First-principles data

With DFT (PBE), we obtain for hexagonal iron monoantimonide in P6_3/mmc a DOS within ~0.2 eV of EF of 0.982 states/eV per atom, a Fermi velocity averaged over the Fermi surface of 2.925 10⁵ m/s, a spin polarization ratio near the Fermi energy of -44.96 %, a largest local magnetic moment (spin contribution) of 1.415 μB, an orientationally averaged unscreened plasma frequency of 4.715 eV and a Drude ħω_p (ab-plane component) of 5.008 eV.
With SevenNet-l3i5 (machine-learned potential), we obtain for monoclinic ZrHf3O8 (zirconium hafnium oxide) in Cm a bulk modulus of 182 GPa.
With DFT (r2SCAN), we obtain for a two-dimensional structure of Hf3ZrSe8 (hafnium zirconium selenide) (+3% uniaxial strain along a shortest lattice vector) an IP of 5.94 eV.
Calculations on trigonal GaAlP2 (gallium aluminum phosphide) in P3m1 (-0.75% uniaxial strain along [11-20]) with PBE+D3 yield an effective mass of electrons of 0.36 mₑ.
With DFT (PBEsol), we obtain for monoclinic BaPI in Cc (-1.2% biaxial strain in the (100) plane) an atomic volume of 34.5 Å³ per atom.
Calculations on trigonal SnSiC2 in P3m1 (+1.2% biaxial strain in the (0001) plane) with DFT (PBE) yield an effective mass of electrons of 0.39 mₑ.
With CHGNet 0.3.0 (machine-learned potential), we obtain for PtNiSi2 in Pmc21 (+3.6% uniaxial strain along [010]) an atomic volume of 14.0 Å³ per atom.
Calculations on monoclinic TiHfN2O in Cm (+1.12% shear strain between [100] and [010]) with DFT (PBE) yield a mh* (harmonic average over directions) of 0.831 mₑ.
With DFT (PBE), we obtain for tetragonal NaAgSe (sodium silver selenide) in P4/nmm (+0.75% biaxial strain in the (001) plane) an E_strained − E_unstrained of 0.393 meV/atom and a mean in-plane normal stress in the tension-positive convention of 0.384 GPa.
With PET-OMAD-S (machine-learned potential), we obtain for orthorhombic Y2AlSi2 (yttrium aluminum silicide) in Immm (+4.5% uniaxial strain along [010], other dimensions held) an E_strained − E_unstrained of 16.80 meV/atom and a uniaxial stress σ (positive in tension) of 5.653 GPa.
Calculations on HfVS4 in P21/m with WC yield a magnetic moment of 0.17 μB per atom.
Calculations on tetragonal Ga2AlN3 (gallium aluminum nitride) in I-4m2 (+3% shear strain between [100] and [001]) with DFT (PBEsol) yield a lowest optical-branch frequency at the BZ center (negative for an imaginary mode) of 172.9 1/cm, a mean clamped-ion dielectric constant of 5.416 and a directionally averaged long-wavelength refractive index of 2.327.
Calculations on cubic gallium antimonide in Pm-3m with PET-MAD-S 1.6 (machine-learned potential) yield an E_f of 0.28 eV/atom. As measured, GaSb (F-43m) has a formation enthalpy of -41.9 kJ/mol, or -0.217 eV per atom.
Calculations on orthorhombic silicon carbide in Imm2 (on the lattice of GeC) with r²SCAN+rVV10 (remark: doubtful) yield a DOS within ~0.2 eV of EF of 0.147 states/eV per atom.
Calculations on trigonal ZrCdCSe in P3m1 (on the lattice of MgZrCSe) with DFT (PBE) yield a mean nearest-neighbor separation of 2.219 Å and an average nearest-neighbor distance at the 3-coordinate Cd site of 2.310 Å.
With DFT (PBEsol), we obtain for tetragonal PZT 50/50 in I4mm (-1.6% biaxial strain in the (001) plane) an E_strained − E_unstrained of 4.497 meV/atom and a mean in-plane normal stress in the tension-positive convention of -3.128 GPa.
With LAK, we obtain for a two-dimensional structure of Sn2SSe a computed VBM–CBM gap of 1.42 eV.
With DFT (PBE), we obtain for SnSiO4 in P2 (-0.8% biaxial strain in the (100) plane) a computed lowest direct bandgap of 2.074 eV.
With DFT (PBE), we obtain for α-MoSi2 in I4/mmm (-2.4% uniaxial strain along [001]) a DOS within ~0.2 eV of EF of 0.079 states/eV per atom, an E_strained − E_unstrained of 12.24 meV/atom and a uniaxial stress σ (positive in tension) of -12.18 GPa.
Calculations on perovskite-type rubidium niobate in Amm2 (-4.5% biaxial strain in the (001) plane) with DFT (PBEsol) yield a lowest optical-branch frequency at the BZ center (negative for an imaginary mode) of 156.7 1/cm, a mean clamped-ion dielectric constant of 5.247 and a directionally averaged long-wavelength refractive index of 2.291.
Calculations on orthorhombic Ag11CuSn4 intermetallic in Amm2 with PET-OMat-S (machine-learned potential) yield an E_f of -0.01 eV/atom.
Calculations on PbZnSSe in P3m1 with WC yield a mh* (harmonic average over directions) of 0.786 mₑ.
Calculations on tetragonal TlAlSb2 (thallium aluminum antimonide) in P-4m2 (+4.5% shear strain between [100] and [001]) with PBE0 (remark: doubtful: the k-mesh, or the interpolation on it, may be too coarse) yield a computed VBM–CBM gap of 0.90 eV.
With HSE06@PBE, we obtain for Ba2LaTaO6 in C2/m (-1% biaxial strain in the (001) plane) a computed VBM–CBM gap of 5.34 eV.
Calculations on rhombohedral Sn3GeTe3Se in R3m with DFT (PBEsol) yield an a-axis lattice constant of 8.655 Å, a c-axis lattice parameter of 10.85 Å, a ρ_calc of 6.305 g/cc, a mean nearest-neighbor separation of 2.848 Å, a shortest Sn–X distance (X in the first shell) of 2.848 Å and a maximum first-shell bond length around tin of 3.326 Å.
With GW (G0W0 from PBE), we obtain for orthorhombic hafnium orthosilicate in Cmmm a computed VBM–CBM gap of 3.85 eV. As measured, HfSiO4 (amorphous) has a band gap of 6.0 eV.
With DFT (r2SCAN), we obtain for monoclinic Nb5TaAs3P3 in Cm a DOS within ~0.4 eV of EF of 0.241 states/eV per atom.
With SevenNet-l3i5 (machine-learned potential), we obtain for H2GeMoO6 in R-3 an atomic volume of 8.4 Å³ per atom.
With DFT (PBE), we obtain for orthorhombic Zr3GeO8 in Pmmm (+3% uniaxial strain along [010]) an atomic volume of 12.6 Å³ per atom. Experimentally, unstrained Zr3GeO8 (I-42m) has a volume of 10.91 Å³/atom (diffraction).
Calculations on tetragonal InScN2 (indium scandium nitride) in I-42d with DFT (PBE) yield an effective mass of electrons of 0.46 mₑ.
Calculations on rhombohedral Li4AuInGe2 (lithium gold indium germanide) in R-3m with PET-OMat-S (machine-learned potential) yield an E_f of -0.32 eV/atom.
With DFT (PBEsol), we obtain for hexagonal Nb3Ti2Si3 (niobium titanium silicide) in P6_3/mcm an E_f of -0.73 eV/atom.